Mg2CdCaS4 [Cm] was studied in DFT-PBEsol, where its wavenumber of the lowest-lying optical phonon at the Brillouin zone centre (negative if imaginary) equals 50.02 cm⁻¹, its one-third of the trace of the high-frequency dielectric tensor equals 4.493 and its mean long-wavelength refractive index equals 2.120.

Within MACE-MPA-0 (machine-learned potential), HfTi2Nb2N5 [R3m] (uniaxial strain ε = -1% along [0001]) is found to have a strain energy per atom of 0.732 meV/atom and a uniaxial normal stress (compression negative) of -2.209 GPa.

A-type Y2O3 [P-3m1] (+1% (10-10) biaxial strain) was studied in DFT-PBEsol, where its average volume per atom equals 13.4 Å^3/atom. Measurements on unstrained Y2O3 (Ia-3) find a volume of 14.91 Å³/atom (diffraction).

Within DFT-PBEsol, Ge2BiSbTe5 [Cm] (-0.8% biaxial strain in the (001) plane) is found to have a d_max from Te to its first coordination shell of 3.253 angstrom and a strain along the (001) plane normal of 0.411 %.